Computed values

r2SCAN+rVV10 gives h-BN (P6_3/mmc) (at p = 1 GPa) (remark: doubtful) a hole mass (harmonic mean over directions) of 0.965 m_e. LDA (VWN) predicts that SrMgPt6O8 (Pm-3) (with the lattice vectors of CaMgPt6O8) (remark: doubtful) has a density of states within about 0.4 eV of the Fermi level of 0.223 states/eV per atom. PBE gives TaNbCN (P3m1) (uniaxial [1-100] strain of +1%) a calculated band gap of 0.00 eV. PBE predicts that H2FeSeO5 (C2/c) has a formation energy of -0.83 eV/atom. PW91 predicts that InN (+3% (0001) biaxial strain) has an energy relative to the unstrained cell of 20.15 meV/atom and a mean in-plane stress, positive in tension of 6.552 GPa. r2SCAN predicts that cubic SrVO3 (Pm-3m) (remark: doubtful: the average over energy may be far from the value at the Fermi level itself, and can even change the other way) has a density of states within about 0.2 eV of the Fermi level of 0.281 states/eV per atom and a spin polarisation near the Fermi level of 87.57 %. PBEsol gives Mg4SSe3 (Pm) (uniaxial [001] strain of -3.6%) an energy relative to the unstrained cell of 4.256 meV/atom and a uniaxial stress, positive in tension of -1.422 GPa. PBEsol gives tetragonal LaOF (P4/nmm) (-3.6% uniaxial strain along [110], other dimensions held) a lowest optical phonon at the zone centre (negative if imaginary) of 127.0 cm⁻¹, a mean electronic relative permittivity of 3.686 and a long-wavelength refractive index (mean over directions) of 1.920. PBE predicts that FeMn3Te4 (C2/m) has a density of states at the Fermi level of 0.773 states/eV per atom, a spin polarisation near the Fermi level of 78.24 % and a largest spin moment on one atom of 3.888 μB. PBEsol gives AuInCr4Se8 (F-43m) (with the lattice vectors of AuInCr4S8) a mean distance to the nearest neighbour of 2.391 Å and a mean distance from the Se site to its 4 nearest neighbours of 2.399 Å. revPBE gives Pb2SSe (Pmm2) a calculated band gap of 0.72 eV. In the lab, PbS0.5Se0.5 (alloy, Fm-3m) shows a band gap of 0.33 eV (300 K). LDA predicts that In2PSb (P-4m2) has an elastic constant C44 of 32.60 GPa, a Poisson's ratio (Hill average) of 0.306, a Vickers hardness (empirical estimate) of 3.805 GPa, a longitudinal speed of sound in a polycrystal of 4.057 km/s, a transverse speed of sound in a polycrystal of 2.146 km/s and an elastic Debye temperature of 232.4 K. WC gives W2Mo2GeSi7 (P4mm) (under biaxial strain of +2.4% in the (001) plane, other dimensions fixed) a density of states within about 0.4 eV of the Fermi level of 0.135 states/eV per atom. PBEsol predicts that Mo3ZrNb2N6 (P3m1) has a calculated band gap of 0.00 eV. PBE gives PbCdGeS4 (I-4) (+2.4% biaxial strain in the (001) plane, other dimensions held) an energy relative to the unstrained cell of 6.176 meV/atom and a mean in-plane stress, positive in tension of 1.353 GPa. PBE predicts that GeSi2O6 (C222) (uniaxial [100] strain of +1%) has a mean electron effective mass of 0.54 m_e.